Computed values

Compound  Symmetry  Case  expt.  Functional  Remark  Result
GdOCl (gadolinium oxychloride)  #129  +3% [001] uniaxial strain  -  PBEsol  -  largest spin moment on one atom 6.780 μB; energy relative to the unstrained cell 2.239 meV/atom; uniaxial stress, positive in tension 1.446 GPa
Ce2S2Te  P-3m1  on the lattice of Lu2S2Te  -  r2SCANh  -  largest spin moment on one atom 0.948 μB
Ga2CrTeO8  #65  ε_biax = +1.2% in the (001) plane  -  LAK  -  largest spin moment on one atom 2.182 μB
RbFeSe2  C2/c  -  ordered moment 2.66 μB (for Fe, moment perpendicular to chain)  PBEsol+SOC  -  largest spin moment on one atom 2.738 μB; largest orbital moment on one atom, in size 0.070 μB
Gd3RuO7  Cmcm  -2.25% biaxial strain in the (010) plane  -  PBEsol  -  largest spin moment on one atom 6.795 μB; energy relative to the unstrained cell 14.83 meV/atom; mean in-plane stress, positive in tension -8.076 GPa
Na6CrFeSi2C2O14  #6  [010]–[100] shear strain: +0.75%  -  r2SCAN  not the ground state  largest spin moment on one atom 4.011 μB; energy relative to the unstrained cell 0.069 meV/atom; shear stress 0.260 GPa
K2BaMnV2O8  P-3m1  -2% biaxial strain in the (11-20) plane  -  mBJ  -  largest spin moment on one atom 4.439 μB
VBr2I  #40  AFM ↑↑↓↓  -  r2SCAN+D3(BJ)  -  largest spin moment on one atom 1.820 μB; energy relative to the parallel start 20.63 meV per V atom
LiLa2RuO6  #14  -  ordered moment 2.2 μB (for Ru, give or take 0.2, by neutron diffraction)  TASK  -  largest spin moment on one atom 2.089 μB
Cu2MnSiSSe3  #8  lattice parameters set to Cu2CdSiSSe3 values  -  PBE0  -  largest spin moment on one atom 4.501 μB
MgVI4  #12  up-up-down spin configuration  -  TPSSh  -  largest spin moment on one atom 2.626 μB; energy relative to the parallel start 4.786 meV per V atom
Ti2VSSe5  #156  lattice parameters set to Hf2VSSe5 values  -  sX-LDA  -  largest spin moment on one atom 2.126 μB
Ca2IrZnO6  #146  -  -  PBEsol  -  largest spin moment on one atom 1.408 μB
MnTiF6 (manganese hexafluorotitanate)  #2  -  -  HSE06  -  largest spin moment on one atom 4.430 μB
CuMn2NbO6  #146  -  -  PBEsol+U  -  largest spin moment on one atom 4.600 μB
MnZn3Te4  #160  ferromagnetic alignment  -  PBEsol  -  largest spin moment on one atom 4.142 μB